{"compound": "zinc-blende ZnTe", "system": "+2.4% uniaxial strain along [001], other dimensions held", "method": "r2SCAN meta-GGA", "mean distance to the nearest neighbour [Å]": 2.668, "shortest distance from Te to its first shell of neighbours [Å]": 2.668, "longest distance from Te to its first shell of neighbours [Å]": 2.668}
{"compound": "RbHI2", "space_group": "I4/mcm", "method": "MACE-MPA-0 (machine-learned potential)", "volume [Å³ per atom]": 39.6}
{"compound": "α-Ge3N4", "system": "+2.4% biaxial strain in the (11-20) plane", "method": "r2SCAN meta-GGA", "static dielectric constant": 9.4, "measured": "Ge3N4 (amorphous): static permittivity = 8 (film, vapor deposited, average over growth temperatures)"}
{"compound": "Rb4HClBr2", "space_group": "P2/m", "system": "-1% uniaxial strain along [001]", "method": "GGA-PBEsol", "remark": "without LO-TO splitting", "highest zone-center phonon frequency [cm⁻¹]": 451}
{"compound": "NiAgAl2", "space_group": "R3m", "method": "PBEsol+DMFT", "calculated band gap [eV]": 0.00}
{"compound": "Pb3GeTe8", "space_group": "P422", "method": "GGA-PBEsol", "density of states within about 0.4 eV of the Fermi level [states/eV per atom]": 0.235, "highest zone-centre vibration of the computed cell [cm⁻¹]": 160.4}
{"compound": "spinel ZnGa2O4", "space_group": "Fd-3m", "system": "-1.5% uniaxial strain along [110]", "method": "HSE06 hybrid DFT", "calculated smallest direct gap [eV]": 4.581, "energy relative to the unstrained cell [meV/atom]": 1.811, "uniaxial stress, positive in tension [GPa]": -3.754}
{"compound": "AgScSnO4", "space_group": "I-4", "method": "GGA-PBEsol", "calculated smallest direct gap [eV]": 1.364}
{"compound": "HgZnS2", "space_group": "Pna2_1", "system": "-1% biaxial strain in the (001) plane", "method": "PET-MAD-S 1.6 (machine-learned potential)", "volume [Å³ per atom]": 22.3}
{"compound": "Mo5Ge2Si3", "space_group": "P4/mmm", "method": "rev-vdW-DF2", "volume [Å³ per atom]": 14.5}
{"compound": "Fe2P-type Pt2Ge", "method": "HSE06 hybrid DFT", "formation energy [eV per atom]": -0.54}
{"compound": "NaAlSe2", "space_group": "I4/mcm", "method": "SevenNet-l3i5 (machine-learned potential)", "formation energy [eV per atom]": -1.04}
{"compound": "Ca2Cu4SeS3", "space_group": "Cm", "method": "r2SCAN meta-GGA", "lowest optical phonon at the zone centre (negative if imaginary) [cm⁻¹]": 61.96}
{"compound": "SnGe2", "space_group": "P-3m1", "system": "+1% biaxial strain in the (0001) plane", "method": "rVV10", "density of states within about 0.2 eV of the Fermi level [states/eV per atom]": 0.070}
{"compound": "MgZn2O3", "space_group": "I4/mmm", "system": "-1.6% biaxial strain in the (001) plane", "method": "HSE06 hybrid DFT", "calculated band gap [eV]": 3.35, "measured": "MgZn2O3 (alloy, P63mc): band gap = 3.99 eV (film, optical transmission)"}
{"compound": "ZrTaPt", "space_group": "P4/nmm", "method": "EAM (force field)", "remark": "doubtful: it relaxed to a cell whose proportions differ from the given one's by over 8%", "lowest optical phonon at the zone centre (negative if imaginary) [cm⁻¹]": 64.51}
{"compound": "SrTa2O6", "space_group": "C2/m", "method": "GGA-PBEsol", "volume [Å³ per atom]": 14.6, "measured": "SrTa2O6 (Pnma): volume = 13.12 Å³/atom (diffraction)"}
{"compound": "rutile-type ZrO2", "system": "at 4 GPa", "method": "r2SCAN meta-GGA", "lattice constant a [Å]": 4.834, "lattice constant c [Å]": 3.249, "density [g/cm³]": 5.391, "mean distance to the nearest neighbour [Å]": 2.089, "shortest distance from O to its first shell of neighbours [Å]": 2.089, "longest distance from O to its first shell of neighbours [Å]": 2.099, "measured": "ZrO2 (baddeleyite, P21/c) at ambient pressure: density = 5.89 g/cm³ (specific gravity)"}
{"compound": "La4Y2O9", "space_group": "P-3m1", "method": "HSE06 hybrid DFT", "formation energy [eV per atom]": -3.54}
{"compound": "Zr4InAl", "space_group": "P-6m2", "method": "SOGGA11", "formation energy [eV per atom]": -0.31}
{"compound": "TiNbGaC", "space_group": "P-3m1", "method": "DFT-LDA", "calculated band gap [eV]": 0.00}
{"compound": "Ga5PAsSb3", "space_group": "Imm2", "method": "GGA-PBEsol", "shear modulus (Hill average) [GPa]": 35.08, "Young's modulus (Hill average) [GPa]": 87.89, "Poisson's ratio (Hill average)": 0.253, "Vickers hardness (empirical estimate) [GPa]": 5.297, "longitudinal speed of sound in a polycrystal [km/s]": 4.456, "transverse speed of sound in a polycrystal [km/s]": 2.563}
{"compound": "K2Ag2ThS4", "space_group": "C2/m", "method": "GGA-PBEsol", "lowest optical phonon at the zone centre (negative if imaginary) [cm⁻¹]": 61.94, "mean electronic relative permittivity": 5.655, "long-wavelength refractive index (mean over directions)": 2.378}
{"compound": "NaIrTe2", "space_group": "P-3m1", "method": "GGA-PBEsol", "formation energy [eV per atom]": -0.47}